Compound, Functional, Remark, Highest Γ-point phonon frequency [cm-1], experiment
AlSb, PET-OMAD-S (machine-learned potential), without LO-TO splitting, 309, highest zone-centre phonon 319 cm⁻¹ (infrared reststrahlen reflectivity)